DFT results

## BeZnO$_{2}$ (Pmn2$_{1}$), -2% biaxial strain in the (001) plane
DFT-PBE results
mean in-plane stress, positive in tension: -6.917 GPa

## ordered In$_{0.5}$Ga$_{0.5}$Sb (P3m1)
SevenNet-l3i5+D3(BJ) (machine-learned potential) results
volume: 31.7 Å³/atom

## ordered Mo$_{0.5}$W$_{0.5}$S$_{2}$ (P$\bar{6}$m2)
PET-OMAD-S (machine-learned potential) results
remark: doubtful: it includes the strain energy of another functional's geometry
formation energy: -0.94 eV/atom

## Zn6SeTe5 (Cm)
PET-MAD-S 1.6 (machine-learned potential) results
formation energy: -0.63 eV/atom

## FeSi-type ruthenium monosilicide (P2$_{1}$3), -1.5% biaxial strain in the (001) plane
DFT-HSE06 results
remark: doubtful: the step to a band edge, which was taken from another method's bands, may not hold here
calculated smallest direct gap: 0.832 eV
observed: unstrained RuSi (P213): band gap 0.26 eV (electrical transport)

## scheelite sodium perrhenate
DFT-PBE results
electron effective mass: 3.02 m_e

## VSnS$_{4}$ (P3m1), spins ferromagnetic
DFT-r2SCAN results
remark: doubtful: it includes the strain energy of another functional's geometry
formation energy: -0.70 eV/atom

## titanium nitride (Fm$\bar{3}$m), on the lattice of ZrN
DFT-PBE results
density of states within about 0.2 eV of the Fermi level: 0.570 states/eV per atom
mean Fermi velocity: 5.584 10⁵ m/s

## indium monosulfide, isolated sheet
DFT-PBEsol results
calculated band gap: 2.01 eV

## Ti2W2CoCu3 (I4mm)
DFT-PBE results
calculated band gap: 0.00 eV

## Al$_{4}$PAs$_{2}$Sb (Pmm2)
rSCAN results
electron effective mass: 0.29 m_e

## Ga4AlP2As3 (R3m), -0.75% biaxial strain in the (0001) plane
PBE+D4 results
volume: 21.5 Å³/atom

## ordered CdS$_{0.5}$Se$_{0.5}$ (R$\bar{3}$m)
DFT-PBEsol results
volume: 21.0 Å³/atom

## copper germanium selenide (Cm)
DFT-PBEsol results
density of states within about 0.4 eV of the Fermi level: 0.400 states/eV per atom
energy relative to the Cc order: 51.90 meV/atom

## Cs$_{3}$Sr (Pm$\bar{3}$m), on the lattice of Rb3Sr
DFT-r2SCAN results
bulk modulus: 5 GPa

## K$_{5}$Sr$_{2}$Sb$_{3}$ (I4/mmm)
PBE+D3(BJ) results
remark: doubtful
hole mass (harmonic mean over directions): 0.496 m_e

## MgCu2 (I4/mmm), +3% uniaxial strain along [100]
PET-MAD-S 1.6 (machine-learned potential) results
energy relative to the unstrained cell: 0.595 meV/atom
uniaxial stress, positive in tension: 0.500 GPa

## hafnium disulfide (Pa$\bar{3}$)
HSE06@PBE results
calculated smallest direct gap: 1.730 eV

## gamma-triphosphorus pentanitride, -3.6% uniaxial strain along [001]
DFT-PBEsol results
lowest optical phonon at the zone centre (negative if imaginary): 257.8 cm⁻¹
mean electronic relative permittivity: 5.484
long-wavelength refractive index (mean over directions): 2.342

## rhombohedral potassium hexafluoroarsenate (R$\bar{3}$)
DFT-PBE results
lattice constant a: 7.597 Å
lattice constant c: 7.402 Å
density: 3.070 g/cm³
mean distance to the nearest neighbour: 1.924 Å
shortest distance from F to its first shell of neighbours: 1.776 Å
longest distance from F to its first shell of neighbours: 1.776 Å
observed: a = 7.39 Å (single crystal, single-crystal XRD)

## CaNi$_{2}$GaSi (I4mm)
DFT-PBE results
density of states within about 0.2 eV of the Fermi level: 0.627 states/eV per atom

## ordered In$_{0.75}$Ga$_{0.25}$P (Cm), +1% uniaxial strain along [001]
DFT-r2SCAN results
longest distance from In to its first shell of neighbours: 2.590 Å
mean transverse strain: -0.248 %

## HfPtSi (F-43m)
PET-OMAD-S+D3(BJ) (machine-learned potential) results
shear modulus (Hill average): 65.74 GPa
Young's modulus (Hill average): 177.2 GPa
elastic constant C11: 262.6 GPa
elastic constant C12: 159.9 GPa
elastic constant C44: 77.60 GPa
Poisson's ratio (Hill average): 0.348

## WSSe, isolated sheet
HSE03 results
calculated smallest direct gap: 2.222 eV

## spinel MgRh$_{2}$O$_{4}$
MACE-MPA-0 (machine-learned potential) results
volume: 11.6 Å³/atom
observed: volume 11.08 Å³/atom (diffraction)

## γ-TaNO
DFT-r2SCAN results
electron effective mass: 1.19 m_e

## ordered Mg$_{0.5}$Zn$_{0.5}$O (R$\bar{3}$m)
DFT-PBEsol results
static dielectric constant: 16.1

## SrCaZr$_{2}$O$_{6}$ (P4/mmm)
HSE06@PBE results
calculated smallest direct gap: 5.595 eV

## InAlO$_{3}$ (C2/m), +3% uniaxial strain along [001]
WC results
hole mass (harmonic mean over directions): 3.362 m_e

## Zn$_{4}$SnS$_{6}$ (Cc)
MACE-MPA-0 (machine-learned potential) results
remark: without LO-TO splitting
highest zone-center phonon: 411 cm-1

## ZrReS$_{4}$ (P$\bar{6}$m2)
rev-vdW-DF2 results
density of states within about 0.2 eV of the Fermi level: 0.565 states/eV per atom

## InGa3S4 (P3m1), +3% uniaxial strain along [1-100], other dimensions held
HSE06@PBE results
calculated smallest direct gap: 1.714 eV